We ran GGA-PBEsol on tetragonal ordered Hf₀.₇₅Zr₀.₂₅O₂ in I4̄2m, No. 121 ((001) in-plane biaxial strain of +2%) and found that its V/N is 11.3 Å³ per atom.

When rhombohedral Pb₃ZnSTe₃ in R3m, No. 160 is calculated with LDA, the V/N is 33.7 Å³ per atom.

We ran rVV10 on cubic C₁₂O₁₂Ru₄S₄ in I4̄3m, No. 217 (at a pressure of 3 GPa) and found that its V/N is 14.3 Å³ per atom.

We ran SevenNet-l3i5 (machine-learned potential) on orthorhombic Cs₃RbIr₂Cl₂Br₁₀ in Pmm2, No. 25 (at a pressure of 8 GPa) and found that its V/N is 25.8 Å³ per atom.

We ran r²SCAN on cubic MnIr₂Sn in Fm3̄m, No. 225 and found that its V/N is 15.6 Å³ per atom.

We ran GGA-PBEsol on tetragonal YZrPt₂ in P4/mmm, No. 123 and found that its V/N is 19.5 Å³ per atom.

When SiC (R3m) is measured, the volume is 10.36 Å³/atom (diffraction). When 87R-SiC in R3m is calculated with GGA-PBEsol, the V/N is 10.3 Å³ per atom.

When rhombohedral Sc₄PdPt₂Ga in R3̄m, No. 166 (+0.75% strain applied along the [0001] axis) is calculated with r²SCAN, the V/N is 18.1 Å³ per atom.

When Zn2CuGaSe4 in Amm2 is calculated with MACE-MPA-0 (machine-learned potential), the V/N is 23.3 Å³ per atom.

We ran HSE06 on cubic Be₆CdHgS₈ in F4̄3m, No. 216 and found that its V/N is 16.9 Å³ per atom.

We ran r²SCAN on hexagonal Sc₅Ge₃ in P6₃/mcm, No. 193 and found that its V/N is 20.1 Å³ per atom.

When RuIr6Ag3 in P3m1 is calculated with r²SCAN, the V/N is 15.0 Å³ per atom.

We ran r²SCAN on monoclinic K₂CeCu₂S₄ in C2/m, No. 12 and found that its V/N is 22.5 Å³ per atom.

We ran GGA-PBEsol on Si5GeSn4 in R3m (-0.5% biaxial strain in the (10-10) plane) and found that its V/N is 25.6 Å³ per atom.

We ran r²SCAN on monoclinic Hf₂W in C2/m, No. 12 and found that its V/N is 19.8 Å³ per atom.

When tetragonal LiTiPt₆ in P4/mmm, No. 123 is calculated with PET-OMat-S (machine-learned potential), the V/N is 14.9 Å³ per atom.